DFT results

Calculations on Cd4 S1 Se1 Te2 (Pmm2, no. 25) with GGA-PBEsol yield an enthalpy of formation of -0.47 eV per atom.
Calculations on Ce1 O4 Sn1 (I41/amd, no. 141) with SevenNet-l3i5 (machine-learned potential) yield an enthalpy of formation of -2.34 eV per atom.
Calculations on C1 Ge1 Si1 (C2/m, no. 12) with SevenNet-0 (machine-learned potential) yield an enthalpy of formation of 0.40 eV per atom.
Calculations on Si4 Ti1 V1 (P21/m, no. 11) with SCAN (remark: doubtful: it includes the strain energy of another functional's geometry) yield an enthalpy of formation of -0.38 eV per atom.
With WC, we obtain for AgInTe2 (R3m) an enthalpy of formation of -0.13 eV per atom. Experimentally, AgInTe2 (I-42d) has a formation enthalpy of -115 kJ/mol, or -0.298 eV per atom (at 298 K, by electromotive force measurements).
With GGA-PBEsol, we obtain for Nb1 Si4 Ti1 (Amm2, no. 38) (remark: doubtful: it includes the strain energy of another functional's geometry) an enthalpy of formation of -0.59 eV per atom.
With SCAN, we obtain for C1 N2 Nb4 Si1 (I4/mmm, no. 139) (remark: doubtful: it includes the strain energy of another functional's geometry) an enthalpy of formation of -0.45 eV per atom.
Calculations on O3 Ru1 Ti1 (R3c, no. 161) with r²SCAN yield an enthalpy of formation of -2.27 eV per atom.
Calculations on an atomically thin sheet of ordered WSe0.5Te1.5 (C2/m, no. 12) (1 layer) with GGA-PBEsol (remark: doubtful: it includes the strain energy of another functional's geometry) yield an enthalpy of formation of -0.07 eV per atom.
With PBE+D3(BJ), we obtain for an atomically thin sheet of Br1 O1 Ti1 (Pmmn, no. 59) (1 layer) an enthalpy of formation of -2.19 eV per atom.
Calculations on an atomically thin sheet of alpha-PtO2 (P63mc, no. 186) (1 layer) with LDA (remark: doubtful: it includes the strain energy of another functional's geometry) yield an enthalpy of formation of -0.71 eV per atom.
Calculations on a sheet of NbW2S4Se2 (Cm) (1 layer) with PET-OMat-S (machine-learned potential) (remark: doubtful: it includes the strain energy of another functional's geometry) yield an enthalpy of formation of -0.83 eV per atom.